Relaxed structures from a DFT study of interstitial Pt in Ga2O3 (R-3c)

They can include metastable forms and reference structures, such as a clean host or a free molecule. Learned potentials proposed many of the starting structures, and made any amorphous part.

A periodic cell (Ga32O48Pt, charge +3, net moment 1 μB), relaxed in DD-RSH-CAM with forces of up to 0.12 eV/Å left:
81
Lattice="-4.9855 -8.6352 0 -9.971 0 0 -4.9855 -2.8784 -8.9624" pbc="T T T"
Ga -9.974 -8.667 -8.685
Ga -12.468 -4.309 -8.678
Ga -7.448 -4.305 -8.694
Ga -14.941 -8.615 -8.432
O -9.147 -7.076 -7.953
O -11.484 -5.795 -7.913
O -9.225 -4.369 -7.94
O -13.936 -10.051 -7.803
O -8.98 -10.078 -7.836
O -16.688 -8.792 -7.8
O -11.679 -8.735 -7.805
O -14.191 -7.038 -7.793
O -6.484 -5.745 -7.849
O -14.179 -4.453 -7.842
O -11.693 -2.779 -7.802
O -6.723 -2.741 -7.846
Ga -12.469 -7.186 -7.007
Ga -7.434 -7.207 -7.046
Ga -4.977 -2.884 -7.038
Ga -9.945 -2.834 -7.036
Ga -9.898 -5.749 -6.886
Ga -17.455 -10.079 -6.416
Ga -12.447 -10.075 -6.423
Ga -14.93 -5.752 -6.423
O -8.154 -5.81 -5.73
O -15.7 -10.226 -5.605
O -10.735 -10.235 -5.6
O -13.19 -8.496 -5.582
O -8.221 -8.485 -5.594
O -15.913 -7.207 -5.609
O -10.836 -7.192 -5.577
O -13.184 -5.908 -5.565
O -10.781 -4.283 -5.558
O -5.687 -4.183 -5.617
O -8.482 -2.888 -5.599
O -13.459 -2.85 -5.59
Ga -9.94 -8.742 -4.787
Ga -14.943 -8.643 -4.773
Ga -12.575 -4.282 -4.752
Ga -7.386 -4.26 -4.834
Pt -9.97 -5.758 -4.481
Ga -7.366 -7.234 -4.209
Ga -4.997 -2.874 -4.189
Ga -10.001 -2.774 -4.175
Ga -12.555 -7.256 -4.128
O -6.482 -8.666 -3.371
O -11.458 -8.628 -3.362
O -9.16 -7.233 -3.403
O -6.756 -5.609 -3.396
O -9.105 -4.325 -3.385
O -4.027 -4.309 -3.353
O -11.719 -3.031 -3.368
O -6.75 -3.021 -3.379
O -9.206 -1.281 -3.361
O -4.24 -1.291 -3.357
O -14.254 -7.333 -3.344
O -11.787 -5.707 -3.231
Ga -5.01 -5.765 -2.538
Ga -7.493 -1.441 -2.539
Ga -2.486 -1.437 -2.545
Ga -10.042 -5.768 -2.075
Ga -7.472 -4.331 -1.955
Ga -9.996 -8.683 -1.925
Ga -14.963 -8.632 -1.923
Ga -12.507 -4.31 -1.916
O -8.247 -8.737 -1.159
O -5.75 -4.478 -1.169
O -8.261 -2.781 -1.157
O -3.253 -2.724 -1.161
O -6.005 -1.465 -1.158
O -13.217 -8.776 -1.115
O -5.762 -7.064 -1.119
O -13.456 -5.772 -1.112
O -10.961 -1.439 -1.126
O -10.715 -7.148 -1.021
O -8.456 -5.722 -1.048
O -10.794 -4.44 -1.009
Ga -4.999 -2.901 -0.529
Ga -12.492 -7.211 -0.267
Ga -7.473 -7.208 -0.283
Ga -9.967 -2.85 -0.276

A periodic cell (Ga32O48Pt, charge +2), relaxed in DD-RSH-CAM with forces of up to 0.27 eV/Å left:
81
Lattice="-4.9855 -8.6352 0 -9.971 0 0 -4.9855 -2.8784 -8.9624" pbc="T T T"
Ga -14.926 -8.684 -8.659
Ga -9.95 -8.683 -8.658
Ga -12.432 -4.322 -8.631
O -16.432 -5.988 -8.136
O -16.656 -8.835 -7.861
O -14.129 -7.119 -7.853
O -9.21 -7.078 -7.863
O -13.93 -10.114 -7.785
O -8.959 -10.09 -7.83
O -11.681 -8.829 -7.798
O -11.434 -5.779 -7.837
O -14.179 -4.493 -7.848
O -11.697 -2.771 -7.795
O -9.109 -4.402 -7.7
O -6.668 -2.883 -7.732
Ga -7.456 -7.295 -7.101
Ga -12.418 -7.233 -7
Ga -4.867 -2.896 -7.001
Ga -10.008 -2.82 -6.911
Pt -7.405 -4.394 -6.61
Ga -14.83 -5.85 -6.481
Ga -17.453 -10.072 -6.42
Ga -10.042 -5.791 -6.411
Ga -12.459 -10 -6.32
O -15.939 -7.173 -5.657
O -5.663 -4.285 -5.653
O -15.767 -10.16 -5.558
O -10.71 -10.236 -5.568
O -13.228 -8.45 -5.563
O -8.231 -8.495 -5.626
O -10.945 -7.23 -5.593
O -13.154 -5.895 -5.617
O -8.258 -5.914 -5.648
O -10.7 -4.184 -5.576
O -13.437 -2.885 -5.58
O -8.548 -2.607 -5.339
Ga -14.966 -8.595 -4.764
Ga -9.951 -8.63 -4.766
Ga -12.445 -4.336 -4.777
Ga -7.574 -4.085 -4.338
Ga -12.464 -7.199 -4.161
Ga -7.465 -7.142 -4.221
Ga -4.93 -2.844 -4.162
Ga -10.028 -2.784 -4.105
O -6.492 -8.569 -3.397
O -14.213 -7.289 -3.351
O -9.19 -7.297 -3.377
O -11.71 -5.629 -3.369
O -4.013 -4.323 -3.381
O -11.739 -2.999 -3.366
O -4.213 -1.266 -3.373
O -11.468 -8.629 -3.334
O -6.765 -5.571 -3.318
O -6.625 -2.94 -3.253
O -9.227 -1.24 -3.275
O -9.046 -4.252 -3.24
Ga -2.468 -1.383 -2.707
Ga -9.991 -5.792 -2.52
Ga -4.984 -5.741 -2.536
Ga -7.472 -1.394 -2.478
Ga -12.454 -4.36 -1.957
Ga -9.958 -8.657 -1.932
Ga -14.924 -8.611 -1.936
Ga -7.483 -4.385 -1.732
O -10.695 -4.523 -1.175
O -3.324 -2.797 -1.203
O -10.909 -1.488 -1.215
O -13.192 -8.779 -1.083
O -8.188 -8.798 -1.132
O -10.695 -7.111 -1.107
O -5.753 -7.117 -1.064
O -13.438 -5.783 -1.118
O -8.453 -5.822 -1.061
O -5.737 -4.517 -1.086
O -8.187 -2.769 -1.086
O -5.915 -1.451 -1.051
Ga -9.925 -2.951 -0.354
Ga -12.431 -7.214 -0.293
Ga -5.003 -2.955 -0.305
Ga -7.481 -7.242 -0.238
Ga -2.432 -1.592 -0.075

A periodic cell (Ga32O48Pt, charge +1, net moment 1 μB), relaxed in DD-RSH-CAM with forces of up to 0.21 eV/Å left:
81
Lattice="-4.9855 -8.6352 0 -9.971 0 0 -4.9855 -2.8784 -8.9624" pbc="T T T"
Ga -9.984 -8.698 -8.716
Ga -12.502 -4.307 -8.673
Ga -7.496 -4.344 -8.653
Ga -14.961 -8.683 -8.537
O -11.582 -5.855 -7.953
O -9 -10.089 -7.852
O -11.727 -8.829 -7.888
O -9.144 -7.155 -7.939
O -9.273 -4.509 -7.884
O -13.994 -10.138 -7.799
O -16.697 -8.801 -7.809
O -14.233 -7.087 -7.828
O -6.489 -5.762 -7.847
O -14.205 -4.45 -7.823
O -11.717 -2.765 -7.843
O -6.744 -2.792 -7.823
Ga -12.55 -7.313 -7.034
Ga -7.426 -7.216 -7.014
Ga -9.992 -2.934 -6.99
Ga -4.983 -2.881 -7.017
Ga -10.126 -6.04 -6.857
Ga -17.433 -10.071 -6.406
Ga -12.478 -10.122 -6.414
Ga -14.933 -5.759 -6.427
O -11.081 -7.451 -5.743
O -15.71 -10.172 -5.566
O -10.738 -10.245 -5.603
O -13.267 -8.567 -5.618
O -8.231 -8.49 -5.604
O -15.869 -7.223 -5.609
O -13.199 -5.894 -5.602
O -7.909 -5.877 -5.605
O -5.653 -4.182 -5.593
O -10.869 -4.001 -5.602
O -13.455 -2.831 -5.587
O -8.455 -2.915 -5.538
Ga -9.969 -8.677 -4.809
Ga -14.944 -8.633 -4.761
Ga -12.548 -4.282 -4.765
Ga -7.319 -4.248 -4.763
Pt -9.726 -5.474 -4.731
Ga -12.473 -7.216 -4.229
Ga -7.382 -7.194 -4.188
Ga -4.958 -2.832 -4.185
Ga -9.989 -2.782 -4.11
O -11.465 -8.613 -3.368
O -14.189 -7.303 -3.37
O -9.163 -7.257 -3.39
O -11.678 -5.632 -3.388
O -4.002 -4.293 -3.355
O -6.694 -2.979 -3.354
O -4.22 -1.27 -3.361
O -6.478 -8.624 -3.341
O -6.727 -5.581 -3.331
O -11.725 -2.981 -3.316
O -9.196 -1.259 -3.331
O -9.077 -4.126 -3.002
Ga -4.978 -5.753 -2.549
Ga -7.471 -1.413 -2.528
Ga -2.483 -1.407 -2.515
Ga -9.991 -5.717 -2.248
Ga -9.976 -8.621 -1.975
Ga -14.946 -8.629 -1.936
Ga -12.475 -4.299 -1.946
Ga -7.497 -4.297 -1.894
O -13.435 -5.77 -1.152
O -5.977 -1.414 -1.16
O -8.253 -8.762 -1.125
O -13.217 -8.749 -1.119
O -10.725 -7.087 -1.087
O -5.75 -7.076 -1.131
O -5.738 -4.451 -1.145
O -8.228 -2.704 -1.066
O -3.252 -2.735 -1.141
O -10.955 -1.431 -1.108
O -8.464 -5.762 -1.03
O -10.809 -4.465 -1.009
Ga -4.995 -2.852 -0.49
Ga -12.48 -7.204 -0.276
Ga -7.478 -7.231 -0.274
Ga -9.986 -2.874 -0.29

A periodic cell (Ga32O48Pt), relaxed in DD-RSH-CAM with forces of up to 0.25 eV/Å left:
81
Lattice="-4.9855 -8.6352 0 -9.971 0 0 -4.9855 -2.8784 -8.9624" pbc="T T T"
Ga -14.941 -8.638 -8.678
Ga -12.401 -4.325 -8.689
Ga -9.968 -8.628 -8.585
Ga -7.443 -4.301 -8.629
O -6.506 -5.853 -7.964
O -14.116 -4.447 -7.99
O -14.159 -7.087 -7.87
O -6.729 -2.671 -7.898
O -13.981 -10.052 -7.841
O -8.951 -10.048 -7.797
O -16.673 -8.779 -7.839
O -11.699 -8.75 -7.807
O -9.21 -7.074 -7.846
O -11.469 -5.778 -7.836
O -9.178 -4.429 -7.798
O -11.714 -2.741 -7.814
Ga -4.908 -2.857 -7.101
Ga -12.465 -7.212 -6.989
Ga -7.487 -7.227 -7.034
Ga -9.982 -2.846 -7.037
Ga -14.901 -5.821 -6.658
Ga -10.076 -5.781 -6.471
Ga -17.457 -10.085 -6.371
Ga -12.43 -10.058 -6.449
O -5.755 -4.192 -6.232
O -15.982 -7.282 -5.656
O -15.735 -10.194 -5.574
O -13.226 -8.507 -5.589
O -8.265 -8.538 -5.57
O -10.991 -7.214 -5.6
O -8.399 -6.008 -5.644
O -13.22 -5.881 -5.624
O -10.73 -4.182 -5.59
O -13.457 -2.88 -5.553
O -8.541 -2.78 -5.638
O -10.737 -10.206 -5.549
Ga -7.985 -4.354 -4.965
Ga -14.951 -8.621 -4.78
Ga -10.002 -8.615 -4.759
Ga -12.475 -4.313 -4.744
Pt -5.876 -4.966 -4.497
Ga -7.504 -7.28 -4.16
Ga -12.458 -7.175 -4.175
Ga -10.05 -2.782 -4.155
Ga -5.023 -2.751 -4.057
O -9.218 -7.304 -3.351
O -11.671 -5.623 -3.373
O -9.024 -4.277 -3.384
O -11.466 -8.59 -3.337
O -6.479 -8.647 -3.344
O -14.174 -7.311 -3.332
O -11.696 -2.958 -3.32
O -9.223 -1.267 -3.35
O -4.212 -1.247 -3.306
O -3.865 -4.282 -3.243
O -6.683 -2.85 -3.123
O -6.726 -5.888 -2.968
Ga -9.959 -5.746 -2.523
Ga -2.485 -1.413 -2.483
Ga -7.497 -1.347 -2.498
Ga -4.854 -5.801 -2.32
Ga -14.943 -8.624 -1.938
Ga -9.953 -8.61 -1.913
Ga -12.421 -4.283 -1.913
Ga -7.417 -4.269 -1.941
O -10.69 -4.443 -1.152
O -13.186 -8.732 -1.133
O -8.214 -8.734 -1.121
O -10.708 -7.053 -1.107
O -13.368 -5.745 -1.055
O -8.456 -5.723 -1.093
O -5.69 -4.449 -1.062
O -8.222 -2.751 -1.124
O -3.223 -2.711 -1.092
O -10.941 -1.412 -1.122
O -5.644 -7.098 -0.994
O -5.911 -1.383 -1.014
Ga -9.943 -2.855 -0.387
Ga -12.418 -7.193 -0.252
Ga -7.46 -7.175 -0.307
Ga -4.939 -2.865 -0.291

A periodic cell (Ga32O48Pt, charge -1, net moment 1 μB), relaxed in DD-RSH-CAM with forces of up to 0.15 eV/Å left:
81
Lattice="-4.9855 -8.6352 0 -9.971 0 0 -4.9855 -2.8784 -8.9624" pbc="T T T"
Ga -14.953 -8.642 -8.667
Ga -12.435 -4.323 -8.667
Ga -9.965 -8.625 -8.593
Ga -7.426 -4.296 -8.585
O -6.489 -5.889 -7.979
O -6.763 -2.596 -7.981
O -14.164 -7.074 -7.852
O -14.168 -4.437 -7.885
O -8.985 -10.067 -7.8
O -14.012 -10.049 -7.828
O -16.691 -8.779 -7.837
O -11.705 -8.71 -7.83
O -9.203 -7.064 -7.829
O -11.454 -5.748 -7.833
O -9.174 -4.417 -7.796
O -11.716 -2.752 -7.824
Ga -12.442 -7.183 -6.982
Ga -7.482 -7.225 -6.996
Ga -9.991 -2.845 -7.01
Ga -5.005 -2.848 -7.017
Ga -14.926 -5.784 -6.655
Ga -12.468 -10.034 -6.487
Ga -17.469 -10.088 -6.387
Ga -10.017 -5.757 -6.426
O -6.207 -4.103 -6.314
O -15.742 -10.192 -5.585
O -10.754 -10.198 -5.588
O -13.224 -8.508 -5.596
O -8.267 -8.533 -5.576
O -15.978 -7.293 -5.632
O -10.937 -7.22 -5.605
O -13.127 -5.902 -5.611
O -8.316 -5.944 -5.612
O -10.734 -4.174 -5.593
O -13.46 -2.885 -5.588
O -8.535 -2.772 -5.62
Ga -7.693 -4.268 -4.974
Ga -14.949 -8.636 -4.76
Ga -9.997 -8.641 -4.762
Ga -12.458 -4.302 -4.72
Pt -5.565 -5.053 -4.518
Ga -12.442 -7.179 -4.185
Ga -7.521 -7.239 -4.151
Ga -9.991 -2.826 -4.174
Ga -4.986 -2.8 -4.054
O -9.254 -7.333 -3.357
O -11.647 -5.64 -3.364
O -8.982 -4.298 -3.415
O -11.479 -8.622 -3.345
O -6.484 -8.644 -3.339
O -14.134 -7.377 -3.309
O -11.629 -2.933 -3.31
O -9.214 -1.296 -3.339
O -4.215 -1.272 -3.325
O -3.744 -4.185 -3.193
O -6.748 -2.904 -3.235
O -6.908 -5.909 -2.959
Ga -9.941 -5.747 -2.549
Ga -7.491 -1.383 -2.499
Ga -2.479 -1.417 -2.48
Ga -4.896 -5.808 -2.35
Ga -7.443 -4.303 -1.983
Ga -14.937 -8.637 -1.946
Ga -9.972 -8.611 -1.93
Ga -12.404 -4.28 -1.868
O -8.234 -8.727 -1.154
O -10.682 -4.449 -1.15
O -13.199 -8.765 -1.098
O -10.734 -7.067 -1.103
O -8.5 -5.721 -1.063
O -5.706 -4.432 -1.08
O -8.225 -2.76 -1.103
O -3.212 -2.695 -1.058
O -10.929 -1.406 -1.09
O -5.93 -1.41 -1.058
O -5.648 -7.082 -1.036
O -13.391 -5.751 -1.049
Ga -7.468 -7.166 -0.369
Ga -9.953 -2.87 -0.378
Ga -12.438 -7.204 -0.251
Ga -4.946 -2.86 -0.272

A periodic cell (Ga32O48Pt, charge -2), relaxed in DD-RSH-CAM with forces of up to 0.15 eV/Å left:
81
Lattice="-4.9855 -8.6352 0 -9.971 0 0 -4.9855 -2.8784 -8.9624" pbc="T T T"
Ga -12.43 -4.317 -8.662
Ga -14.956 -8.622 -8.65
Ga -9.98 -8.612 -8.569
Ga -7.336 -4.262 -8.397
O -11.78 -11.032 -8.092
O -6.477 -6.022 -8.029
O -14.17 -4.393 -7.899
O -8.998 -10.067 -7.79
O -14.073 -10.023 -7.789
O -16.688 -8.803 -7.809
O -11.71 -8.618 -7.823
O -9.202 -7.057 -7.824
O -14.159 -7.044 -7.828
O -11.438 -5.72 -7.821
O -9.163 -4.401 -7.797
O -11.724 -2.752 -7.81
Ga -7.488 -7.259 -6.974
Ga -12.448 -7.14 -6.969
Ga -9.997 -2.843 -6.992
Ga -5.065 -2.824 -7.02
Ga -14.955 -5.685 -6.708
O -6.461 -4.084 -6.695
Ga -12.501 -9.988 -6.564
Ga -17.47 -10.111 -6.366
Ga -10.022 -5.774 -6.41
O -10.787 -10.234 -5.631
O -8.278 -8.563 -5.571
O -13.233 -8.503 -5.577
O -10.912 -7.251 -5.589
O -8.322 -5.966 -5.623
O -13.045 -5.911 -5.577
O -10.718 -4.18 -5.58
O -13.45 -2.902 -5.586
O -8.536 -2.754 -5.606
O -15.75 -10.214 -5.549
O -16.031 -7.339 -5.542
Ga -7.603 -4.271 -5.147
Ga -9.996 -8.699 -4.768
Ga -14.948 -8.662 -4.747
Ga -12.452 -4.309 -4.7
Pt -5.571 -5.187 -4.563
Ga -12.421 -7.174 -4.182
Ga -9.963 -2.857 -4.155
Ga -7.505 -7.25 -4.116
Ga -5.024 -2.918 -4.073
O -9.243 -7.338 -3.361
O -11.618 -5.649 -3.355
O -8.954 -4.306 -3.405
O -4.249 -1.336 -3.356
O -6.48 -8.669 -3.295
O -11.472 -8.628 -3.345
O -14.132 -7.345 -3.306
O -11.629 -2.947 -3.293
O -9.216 -1.293 -3.312
O -6.726 -2.884 -3.175
O -3.744 -4.274 -3.148
O -6.864 -5.919 -2.901
Ga -9.921 -5.741 -2.555
Ga -7.487 -1.372 -2.487
Ga -2.513 -1.433 -2.438
Ga -4.856 -5.78 -2.328
Ga -7.436 -4.281 -2.023
Ga -14.942 -8.638 -1.93
Ga -9.987 -8.607 -1.94
Ga -12.396 -4.272 -1.831
O -8.258 -8.696 -1.223
O -10.666 -4.465 -1.159
O -13.191 -8.757 -1.101
O -10.737 -7.066 -1.096
O -5.596 -7.057 -1.051
O -8.509 -5.702 -1.057
O -5.684 -4.416 -1.086
O -8.225 -2.753 -1.085
O -3.206 -2.691 -1.061
O -13.366 -5.741 -1.011
O -10.937 -1.396 -1.034
O -5.928 -1.391 -1.035
Ga -7.448 -7.138 -0.525
Ga -9.957 -2.888 -0.393
Ga -4.918 -2.836 -0.267
Ga -12.435 -7.2 -0.23

A periodic cell (Ga32O48Pt, charge +3, net moment 1 μB), relaxed in HSE06:
81
Lattice="-4.9855 -8.6352 0 -9.971 0 0 -4.9855 -2.8784 -8.9624" pbc="T T T"
Ga -14.948 -8.662 -8.659
Ga -9.961 -8.647 -8.658
Ga -12.464 -4.31 -8.652
O -6.523 -5.871 -7.975
O -16.669 -8.816 -7.856
O -14.178 -7.083 -7.852
O -13.937 -10.096 -7.806
O -8.966 -10.049 -7.84
O -11.7 -8.794 -7.825
O -9.219 -7.039 -7.84
O -11.461 -5.756 -7.847
O -14.215 -4.47 -7.837
O -9.167 -4.353 -7.803
O -11.741 -2.751 -7.829
O -6.664 -2.846 -7.821
Ga -7.484 -7.305 -7.077
Ga -12.451 -7.204 -7.02
Ga -4.875 -2.851 -7.032
Ga -10.057 -2.799 -6.996
Pt -7.477 -4.318 -6.721
Ga -17.459 -10.066 -6.422
Ga -12.455 -9.966 -6.366
Ga -14.867 -5.836 -6.447
Ga -10.078 -5.784 -6.411
O -15.732 -10.187 -5.59
O -10.72 -10.232 -5.603
O -13.241 -8.455 -5.587
O -8.239 -8.476 -5.618
O -15.973 -7.174 -5.636
O -10.973 -7.221 -5.602
O -13.183 -5.884 -5.613
O -8.289 -5.79 -5.621
O -5.787 -4.282 -5.64
O -10.71 -4.165 -5.606
O -13.464 -2.879 -5.596
O -8.43 -2.764 -5.468
Ga -14.962 -8.608 -4.783
Ga -9.978 -8.623 -4.784
Ga -12.46 -4.325 -4.791
Ga -7.504 -4.249 -4.316
Ga -12.47 -7.192 -4.16
Ga -7.467 -7.194 -4.192
Ga -4.956 -2.837 -4.163
Ga -10 -2.844 -4.149
O -11.473 -8.633 -3.357
O -6.474 -8.61 -3.406
O -14.213 -7.308 -3.361
O -9.203 -7.286 -3.399
O -11.711 -5.621 -3.368
O -4.035 -4.325 -3.403
O -11.732 -3.019 -3.399
O -9.205 -1.29 -3.354
O -4.229 -1.264 -3.397
O -6.753 -5.651 -3.284
O -6.64 -2.977 -3.254
O -9.033 -4.26 -3.244
Ga -2.48 -1.416 -2.773
Ga -9.994 -5.776 -2.521
Ga -4.973 -5.756 -2.527
Ga -7.479 -1.406 -2.511
Ga -14.93 -8.616 -1.959
Ga -9.98 -8.636 -1.954
Ga -12.46 -4.351 -1.969
Ga -7.488 -4.341 -1.707
O -8.201 -8.741 -1.196
O -3.327 -2.78 -1.226
O -10.905 -1.497 -1.237
O -13.213 -8.771 -1.112
O -10.711 -7.084 -1.119
O -5.75 -7.106 -1.081
O -13.451 -5.76 -1.123
O -8.479 -5.782 -1.074
O -10.734 -4.466 -1.126
O -5.739 -4.492 -1.083
O -8.207 -2.737 -1.081
O -5.932 -1.432 -1.077
Ga -12.454 -7.2 -0.32
Ga -7.487 -7.198 -0.288
Ga -9.939 -2.913 -0.331
Ga -5.011 -2.92 -0.317
Ga -2.463 -1.507 -0.164

A periodic cell (Ga32O48Pt, charge +4), relaxed in DD-RSH-CAM with forces of up to 0.24 eV/Å left:
81
Lattice="-4.9855 -8.6352 0 -9.971 0 0 -4.9855 -2.8784 -8.9624" pbc="T T T"
Ga -9.988 -8.682 -8.749
Ga -12.495 -4.284 -8.748
Ga -7.433 -4.311 -8.749
Ga -14.957 -8.635 -8.464
O -9.123 -7.072 -8.026
O -11.537 -5.841 -8.027
O -9.261 -4.365 -8.028
O -8.986 -10.07 -7.886
O -14.197 -4.457 -7.887
O -6.735 -2.746 -7.885
O -13.944 -10.06 -7.825
O -16.697 -8.804 -7.826
O -11.676 -8.744 -7.845
O -14.233 -7.044 -7.822
O -6.534 -5.744 -7.846
O -11.707 -2.786 -7.844
Ga -12.521 -7.234 -7.056
Ga -7.424 -7.23 -7.056
Ga -4.988 -2.882 -7.089
Ga -9.974 -2.815 -7.057
Pt -9.973 -5.756 -6.879
Ga -17.468 -10.077 -6.455
Ga -12.457 -10.087 -6.455
Ga -14.954 -5.742 -6.455
O -10.801 -7.143 -5.654
O -8.36 -5.786 -5.654
O -10.761 -4.35 -5.654
O -15.716 -10.238 -5.626
O -10.741 -10.239 -5.647
O -13.199 -8.494 -5.624
O -8.235 -8.465 -5.619
O -15.965 -7.183 -5.627
O -13.187 -5.916 -5.622
O -5.715 -4.186 -5.645
O -13.468 -2.854 -5.646
O -8.501 -2.898 -5.621
Ga -9.959 -8.737 -4.843
Ga -14.961 -8.638 -4.809
Ga -12.563 -4.286 -4.843
Ga -7.406 -4.255 -4.841
Ga -9.973 -5.758 -4.476
Ga -7.4 -7.25 -4.178
Ga -12.549 -7.239 -4.178
Ga -4.987 -2.88 -4.243
Ga -9.964 -2.785 -4.178
O -6.479 -8.673 -3.397
O -11.448 -8.613 -3.44
O -14.241 -7.327 -3.397
O -9.199 -7.154 -3.41
O -11.57 -5.726 -3.408
O -6.764 -5.608 -3.438
O -9.145 -4.39 -3.411
O -3.983 -4.333 -3.413
O -11.705 -3.056 -3.442
O -6.745 -3.023 -3.415
O -9.197 -1.273 -3.396
O -4.234 -1.281 -3.412
Ga -5 -5.764 -2.597
Ga -2.484 -1.452 -2.598
Ga -7.478 -1.43 -2.598
Ga -9.974 -5.765 -2.088
Ga -14.96 -8.636 -1.957
Ga -9.983 -8.649 -1.981
Ga -12.471 -4.307 -1.983
Ga -7.471 -4.32 -1.983
O -13.212 -8.768 -1.166
O -8.245 -8.742 -1.191
O -5.755 -7.063 -1.163
O -13.419 -5.765 -1.19
O -5.73 -4.479 -1.23
O -8.261 -2.773 -1.19
O -3.236 -2.723 -1.229
O -10.957 -1.452 -1.165
O -6 -1.443 -1.229
O -10.71 -7.135 -1.045
O -8.42 -5.708 -1.045
O -10.795 -4.442 -1.046
Ga -4.989 -2.883 -0.662
Ga -12.49 -7.203 -0.313
Ga -7.47 -7.216 -0.313
Ga -9.968 -2.861 -0.312

A periodic cell (Ga32O48Pt, charge +3, atomic moments summing to 1 μB), relaxed in r2SCAN:
81
Lattice="-4.9855 -8.6352 0 -9.971 0 0 -4.9855 -2.8784 -8.9624" pbc="T T T"
Ga -14.945 -8.664 -8.661
Ga -9.959 -8.645 -8.66
Ga -12.468 -4.308 -8.653
O -6.517 -5.883 -7.98
O -16.666 -8.819 -7.854
O -14.177 -7.083 -7.856
O -13.934 -10.099 -7.808
O -8.965 -10.046 -7.839
O -11.699 -8.795 -7.828
O -9.219 -7.033 -7.839
O -11.465 -5.756 -7.849
O -14.221 -4.472 -7.837
O -9.183 -4.355 -7.817
O -6.659 -2.831 -7.83
O -11.747 -2.749 -7.827
Ga -7.484 -7.308 -7.073
Ga -12.45 -7.206 -7.021
Ga -10.058 -2.797 -6.994
Ga -4.873 -2.85 -7.026
Pt -7.476 -4.318 -6.721
Ga -17.46 -10.065 -6.422
Ga -12.455 -9.963 -6.37
Ga -14.866 -5.838 -6.449
Ga -10.08 -5.785 -6.416
O -15.733 -10.187 -5.587
O -10.72 -10.237 -5.603
O -13.244 -8.451 -5.589
O -8.24 -8.475 -5.614
O -15.976 -7.171 -5.634
O -10.974 -7.224 -5.603
O -13.177 -5.886 -5.616
O -8.295 -5.805 -5.612
O -5.771 -4.281 -5.626
O -10.704 -4.163 -5.606
O -13.46 -2.879 -5.593
O -8.437 -2.752 -5.463
Ga -14.965 -8.606 -4.782
Ga -9.98 -8.626 -4.782
Ga -12.457 -4.327 -4.789
Ga -7.506 -4.248 -4.318
Ga -12.469 -7.192 -4.163
Ga -7.467 -7.196 -4.188
Ga -4.954 -2.839 -4.161
Ga -10.002 -2.841 -4.147
O -11.475 -8.634 -3.36
O -6.472 -8.61 -3.401
O -14.213 -7.308 -3.364
O -9.207 -7.288 -3.399
O -11.711 -5.62 -3.37
O -4.032 -4.33 -3.403
O -11.733 -3.024 -3.396
O -9.205 -1.285 -3.356
O -4.231 -1.263 -3.395
O -6.753 -5.653 -3.281
O -9.04 -4.258 -3.24
O -6.636 -2.977 -3.248
Ga -2.479 -1.418 -2.759
Ga -9.995 -5.777 -2.519
Ga -4.973 -5.758 -2.523
Ga -7.48 -1.407 -2.509
Ga -14.929 -8.614 -1.962
Ga -9.98 -8.634 -1.957
Ga -12.459 -4.35 -1.971
Ga -7.488 -4.339 -1.721
O -8.2 -8.739 -1.2
O -3.332 -2.78 -1.232
O -10.899 -1.499 -1.241
O -13.213 -8.772 -1.11
O -10.712 -7.084 -1.116
O -5.746 -7.104 -1.081
O -13.449 -5.758 -1.121
O -8.481 -5.782 -1.079
O -10.734 -4.472 -1.124
O -5.737 -4.494 -1.085
O -8.205 -2.733 -1.084
O -5.935 -1.427 -1.077
Ga -12.456 -7.2 -0.317
Ga -7.487 -7.196 -0.292
Ga -9.937 -2.916 -0.333
Ga -5.014 -2.917 -0.319
Ga -2.462 -1.509 -0.163

A periodic cell (Ga32O48Pt, charge +1, atomic moments summing to 0.9 μB), relaxed in r2SCAN with forces of up to 0.14 eV/Å left:
81
Lattice="-4.9855 -8.6352 0 -9.971 0 0 -4.9855 -2.8784 -8.9624" pbc="T T T"
Ga -7.5 -4.35 -8.948
Ga -14.948 -8.66 -8.682
Ga -9.958 -8.658 -8.685
Ga -12.467 -4.318 -8.646
O -6.598 -5.979 -8.227
O -8.967 -10.075 -7.86
O -16.67 -8.819 -7.871
O -14.179 -7.087 -7.86
O -9.239 -7.075 -7.875
O -11.484 -5.774 -7.85
O -14.226 -4.491 -7.87
O -13.953 -10.094 -7.84
O -11.694 -8.797 -7.844
O -9.187 -4.44 -7.815
O -11.702 -2.766 -7.831
O -6.667 -2.801 -7.819
Ga -7.5 -7.298 -7.088
Ga -12.444 -7.235 -7.022
Ga -9.978 -2.853 -6.977
Ga -4.887 -2.871 -7.014
Pt -7.212 -4.622 -6.491
Ga -17.436 -10.076 -6.439
Ga -12.456 -10.033 -6.398
Ga -14.819 -5.833 -6.439
Ga -10.062 -5.786 -6.431
O -15.947 -7.173 -5.662
O -15.755 -10.153 -5.586
O -10.72 -10.226 -5.6
O -13.234 -8.467 -5.604
O -8.232 -8.535 -5.629
O -10.967 -7.242 -5.611
O -8.383 -6.057 -5.573
O -13.138 -5.896 -5.615
O -10.707 -4.177 -5.597
O -5.421 -4.197 -5.569
O -13.382 -2.851 -5.59
O -8.579 -2.632 -5.469
Ga -14.969 -8.597 -4.791
Ga -9.958 -8.637 -4.796
Ga -12.447 -4.318 -4.779
Ga -7.623 -4.038 -4.372
Ga -12.464 -7.194 -4.182
Ga -7.492 -7.147 -4.201
Ga -4.933 -2.852 -4.17
Ga -10.053 -2.772 -4.161
O -11.491 -8.624 -3.355
O -6.506 -8.576 -3.397
O -14.221 -7.283 -3.38
O -9.222 -7.311 -3.36
O -11.714 -5.621 -3.384
O -3.992 -4.314 -3.356
O -11.74 -2.992 -3.37
O -4.237 -1.263 -3.388
O -6.775 -5.57 -3.321
O -9.232 -1.245 -3.318
O -9.082 -4.219 -3.246
O -6.643 -2.923 -3.249
Ga -2.496 -1.394 -2.661
Ga -10.004 -5.77 -2.539
Ga -5 -5.73 -2.549
Ga -7.493 -1.38 -2.488
Ga -14.957 -8.6 -1.959
Ga -9.986 -8.629 -1.958
Ga -12.476 -4.318 -1.946
Ga -7.484 -4.342 -1.767
O -8.227 -8.739 -1.161
O -10.715 -4.498 -1.18
O -3.342 -2.726 -1.243
O -10.953 -1.44 -1.209
O -13.233 -8.76 -1.102
O -10.725 -7.085 -1.122
O -5.756 -7.068 -1.116
O -13.445 -5.763 -1.129
O -8.468 -5.786 -1.094
O -5.737 -4.464 -1.101
O -8.227 -2.741 -1.097
O -5.961 -1.418 -1.083
Ga -9.985 -2.903 -0.362
Ga -12.453 -7.202 -0.311
Ga -7.48 -7.207 -0.273
Ga -5.001 -2.889 -0.301
